Calculations on NiPt3O6 (Pbam) with r²SCAN+U yield a maximum local magnetic moment of 1.73 μB, a saturation magnetization of 0.00 T and an energy of the lowest non-ferromagnetic order relative to the ferromagnetic state of -4 meV per magnetic atom.

With r²SCAN+rVV10, we obtain for CsPrMnTe3 (Cmcm) (remark: 4f moments left out) a maximum local magnetic moment of 4.29 μB, a saturation magnetization of 0.00 T and an energy of the lowest non-ferromagnetic order relative to the ferromagnetic state of -49 meV per magnetic atom.

With r2SCAN, we obtain for Li2EuSiS4 (I-42m) (remark: the magnetic order is undecided) a maximum local magnetic moment of 6.88 μB, a saturation magnetization of 0.51 T and an energy of the lowest non-ferromagnetic order relative to the ferromagnetic state of 0.0 meV per magnetic atom.

Calculations on Gd3InO6 (R-3) with r2SCAN yield a maximum local magnetic moment of 6.85 μB, a saturation magnetization of 0.00 T and an energy of the lowest non-ferromagnetic order relative to the ferromagnetic state of -4 meV per magnetic atom.

Calculations on SmMnSi (P4/nmm) with r2SCAN (remark: 4f moments left out) yield a maximum local magnetic moment of 3.69 μB, a saturation magnetization of 0.00 T, an absolute value of the spin polarization at EF of 0.00 % and an energy of the lowest non-ferromagnetic order relative to the ferromagnetic state of -180 meV per magnetic atom.

With r2SCAN, we obtain for Mn3OF5 (Cmmm) a maximum local magnetic moment of 4.23 μB, a saturation magnetization of 0.00 T and an energy of the lowest non-ferromagnetic order relative to the ferromagnetic state of -38 meV per magnetic atom.

Calculations on Ba2CaRh (Immm) with r²SCAN+rVV10 (remark: the magnetic order is undecided) yield a maximum local magnetic moment of 0.02 μB, a saturation magnetization of 0.02 T and an absolute value of the spin polarization at EF of 10 %.

Calculations on Cu2CoO4 (Fd-3m) with r²SCAN+U yield a maximum local magnetic moment of 2.29 μB, a saturation magnetization of 0.16 T, an absolute value of the spin polarization at EF of 13 % and an energy of the lowest non-ferromagnetic order relative to the ferromagnetic state of -108 meV per magnetic atom.

With r2SCAN, we obtain for CaLaMnNbO6 (P21) a maximum local magnetic moment of 4.10 μB, a saturation magnetization of 0.00 T and an energy of the lowest non-ferromagnetic order relative to the ferromagnetic state of -10 meV per magnetic atom.

Calculations on SmCo3B2 (P6/mmm) with r2SCAN (remark: 4f moments left out) yield a maximum local magnetic moment of 0.68 μB, a saturation magnetization of 0.00 T, an absolute value of the spin polarization at EF of 0.00 % and an energy of the lowest non-ferromagnetic order relative to the ferromagnetic state of -21 meV per magnetic atom. In experiments on it, the saturation moment per atom is 0.03 μB (powder, 4.2 K, magnetization in fields to 5 T).

With r2SCAN, we obtain for LaMo5O8 (P21/c) (remark: the magnetic order is undecided) a maximum local magnetic moment of 0.42 μB, a saturation magnetization of 0.00 T and an energy of the lowest non-ferromagnetic order relative to the ferromagnetic state of -1 meV per magnetic atom.

With r2SCAN, we obtain for Hf3Fe8Ga (R3m) a maximum local magnetic moment of 2.43 μB, a saturation magnetization of 1.06 T, an absolute value of the spin polarization at EF of 13 % and an energy of the lowest non-ferromagnetic order relative to the ferromagnetic state of 29 meV per magnetic atom.